- VTi2HfO8 in P2, no. 3, -2% uniaxial strain parallel to [010]: DFT (LDA) maximum spin magnetic moment on a single atom 0.785 μ_B, total energy per atom referenced to zero strain 2.276 meV per atom, longitudinal stress in uniaxial tension (+) or compression (−) -3.089 GPa
- BP in P-6m2, no. 187, initial space group P-6m2: DFT (LDA) formation energy 0.01 eV atom⁻¹ [expt.: BP (F-43m): formation enthalpy = -115.5 kJ/mol (298 K, fluorine combustion calorimetry)]
- Au2PTe3I2 in Pm: DFT (PBE) average volume per atom 30.6 Å3/atom
- RbCs2F3 in I4/mmm, no. 139, +2.4% equibiaxial strain in (110): DFT (PBE) average volume per atom 28.0 Å3/atom
- NiTiLa2O6 in P4/mmm, no. 123: CHGNet 0.3.0 (machine-learned potential) (remark: without LO-TO splitting) highest-frequency Γ mode without LO–TO splitting 636 cm^-1
- Hf5C5O2 in C2/m, no. 12: DFT (r2SCAN) N(E) within ~0.4 eV of EF 0.124 states/eV per atom
- rock salt SnTe in Fm-3m, no. 225, -1% equibiaxial strain in (001): DFT (PBEsol) total energy per atom referenced to zero strain 2.960 meV per atom, half-trace of the in-plane stress tensor (compression negative) -1.454 GPa
- ordered Mg0.75Zn0.25O in R-3m, no. 166: optB88-vdW average volume per atom 9.8 Å3/atom
- delafossite CuTaN2 in R-3m, -1% uniaxial strain along [1-100]: PET-OMAD-S (machine-learned potential) total energy per atom referenced to zero strain 0.848 meV per atom, longitudinal stress in uniaxial tension (+) or compression (−) -2.557 GPa
- ordered Bi2S1.5Te1.5, two-dimensional structure, strained +1.6% along both in-plane axes: hybrid DFT (HSE06) electron affinity χ 5.04 eV
- MoTi3Si3Ge in Pm, no. 6, -1% equibiaxial strain in (001): DFT (PBEsol) N(E) within ~0.2 eV of EF 0.578 states/eV per atom, total energy per atom referenced to zero strain 1.922 meV per atom, half-trace of the in-plane stress tensor (compression negative) -1.734 GPa
- Rb4Pd3Ni3S8 in C2: SevenNet-0 (machine-learned potential) B0 21 GPa